Computed values

When antiperovskite Na₃OCl (-1% biaxial strain in the (111) plane) is calculated with HSE06@PBE, the calculated band gap is 3.70 eV.
We ran MACE-MPA-0 (machine-learned potential) on monoclinic Sn₃Ge₄Si₃ in Cm and found that its K_0 is 60 GPa.
We ran Tersoff (force field) on orthorhombic GeSi₇ in Pmm2 (+4.5% shear strain between [100] and [010]) and found that its frequency of the lowest Γ-point optical mode (negative values denote imaginary frequencies) is 135.9 1/cm.
We ran MACE-MPA-0 (machine-learned potential) on Ca3Zn2O5 in R-3m and found that its frequency of the lowest Γ-point optical mode (negative values denote imaginary frequencies) is 68.52 1/cm.
When delafossite AgAlO₂ in R3̄m is calculated with PET-OMat-S (machine-learned potential), the frequency of the lowest Γ-point optical mode (negative values denote imaginary frequencies) is 104.5 1/cm.
We ran HSE06 on cubic CoCdCr₄O₈ in F4̄3m (remark: not the ground state) and found that its net magnetic moment μ is 1.07 μB per atom.
When monoclinic Hf₂W₂N₅ in C2/m is calculated with WC (remark: doubtful: it includes the strain energy of another functional's geometry), the formation enthalpy is -1.08 eV atom⁻¹.
When tetragonal Pb₂NbTiO₆ in P4/mmm (+2.4% biaxial strain in the (110) plane) is calculated with PBE, the calculated band gap is 0.00 eV.
In the lab, unstrained CuGaS2 (I-42d) shows a volume of 18.72 Å³/atom (diffraction). When tetragonal CuGaS₂ in P4/mmm (-0.8% uniaxial strain along [001]) is calculated with PBE+D3(BJ), the V/N is 15.4 Å3/atom.
We ran PBEsol on ScPb2TaO6 in Pmm2 (+2% biaxial strain in the (001) plane, other dimensions held) and found that its average nearest-neighbor distance ⟨d_NN⟩ is 2.088 Å, its d_min(Pb–first shell) is 2.279 Å and its maximum distance from Pb to its first-shell neighbors is 2.672 Å.
When cubic Ag₂Pb in Fm3̄m is calculated with LDA, the formation enthalpy is 0.33 eV atom⁻¹.
We ran vdW-DF2 on TiTaSeTe3 in P3m1 and found that its electronic DOS in a window of about ±0.2 eV centered on the Fermi energy is 0.778 states/eV per atom.
When monoclinic SnSiGe₂O₈ in P2/m (+1.12% shear strain between [001] and [010]) is calculated with PBE, the conduction-band effective mass is 0.24 m_0.
We ran PBE on triclinic Sr₅Sb₃O₁₂ in P1̄ (-0.8% uniaxial strain along [010]) and found that its V/N is 14.8 Å3/atom.
As measured, MgCr2O4 (Fd-3m) has a volume of 10.33 Å³/atom (diffraction). When MgCr2O4 in Cmc21 is calculated with rigid-ion Morse (force field), the V/N is 9.5 Å3/atom.
We ran MACE-MPA-0 (machine-learned potential) on SnSi5 in Imm2 and found that its K_0 is 80 GPa.